DFT results

rock-salt gallium nitride; WC; calculated smallest direct gap: 2.522 eV; vs expt.: GaN (2H, P63mc): band gap 3.39 eV (direct)
magnesium metasilicate (space group C2/m, No. 12); PBEsol; calculated smallest direct gap: 4.636 eV; vs expt.: MgSiO3 (enstatite, Pbca): band gap 8.8 eV (300 K, normal-incidence specular reflectance)
ordered Mg0.5Zn0.5O (space group Ima2, No. 46), under uniaxial strain of +1.5% in the [010] direction; HSE06@PBE; calculated smallest direct gap: 3.553 eV; vs expt.: Mg0.5Zn0.5O (alloy, P63mc): band gap 4.5 eV (film)
InAl5P6 (space group Cm, No. 8); HSE06@PBE; calculated smallest direct gap: 2.315 eV
ordered ZnS0.5Se0.5 (space group P3m1, No. 156); HSE06@PBE; calculated smallest direct gap: 2.402 eV
silicon (space group P43212, No. 96); r2SCAN; calculated smallest direct gap: 1.646 eV; vs expt.: Si (Fd-3m): smallest direct gap 3.48 eV
Au2SbAsO8 (space group C2); HSEsol; calculated smallest direct gap: 3.504 eV
molybdenum disulfide, nanosheet, strained -1.2% along both in-plane axes; r2SCAN; calculated smallest direct gap: 1.920 eV